Computed values

1. HgCaI₂ (R3̄m): r²SCANh computed electronic band gap 4.26 eV
2. VNbHf₂N₂ (Pm): revTPSS average DOS within approximately ±0.2 eV of the Fermi level 0.388 states/eV per atom
3. lithium platinate (Li₂PtO₃) (C2/m): DFT (PBEsol) minimum optical phonon frequency ω_min at the Γ point (imaginary modes negative) 147.1 cm⁻¹, direction-averaged optical dielectric constant 5.466, long-wavelength index of refraction (isotropic average) 2.338
4. Zr2Co2FeNi (C2/m): r2SCAN meta-GGA mean atomic volume 14.2 Å³ per atom
5. V₂TiSi₂ (P4/mbm): r2SCAN meta-GGA formation enthalpy -0.65 eV per atom
6. Sn₃CdO₄ (Pmm2): CAM-B3LYP computed minimum direct energy gap 3.987 eV
7. Ba2Ca2As2O (I4/mmm): WC computed electronic band gap 0.52 eV
8. nickel monosilicide (NiSi) (Pmmn), [010], [100] shear strain component = +4.5%: DFT (PBEsol) average DOS within approximately ±0.2 eV of the Fermi level 0.285 states/eV per atom, average electron speed at the Fermi level 5.662 10⁵ m/s, strain energy 9.196 meV/atom, tangential stress 5.804 GPa
9. CuTiZr₂ (P4/mmm): PET-OMat-S (machine-learned potential) (remark: without LO-TO splitting) highest-frequency Γ mode without LO–TO splitting 240 cm⁻¹
10. yttrium orthovanadate (YVO₄) (I4₁/amd): DFT-LDA mean atomic volume 12.8 Å³ per atom; vs experimental value: volume = 13.28 Å³/atom (diffraction)
11. Zn₃PbTe₄ (P4̄3m): MACE-MPA-0 (machine-learned potential) (remark: without LO-TO splitting) highest-frequency Γ mode without LO–TO splitting 137 cm⁻¹
12. HgAt₂ (P4₂/nmc): rVV10 formation enthalpy -0.32 eV per atom
13. Sn₅GeSi₃C (Cm): r2SCAN meta-GGA mean atomic volume 24.9 Å³ per atom
14. ordered Mg₀.₅Hg₀.₅S (P4̄m2): r2SCAN meta-GGA mean atomic volume 24.3 Å³ per atom
15. ordered In₀.₈Al₀.₂P₀.₈As₀.₂ (Imm2): HSE06 hybrid DFT (remark: without LO-TO splitting) highest-frequency Γ mode without LO–TO splitting 400 cm⁻¹
16. SrPdP (P63/mmc): DFT (PBEsol) elastic stiffness coefficient c33 106.5 GPa, elastic stiffness coefficient c44 33.40 GPa, ν_H 0.308, polycrystalline longitudinal elastic wave velocity v_l 4.767 km s⁻¹, transverse sound velocity v_t of the polycrystalline aggregate 2.512 km s⁻¹, Debye temperature from elastic constants 301.0 K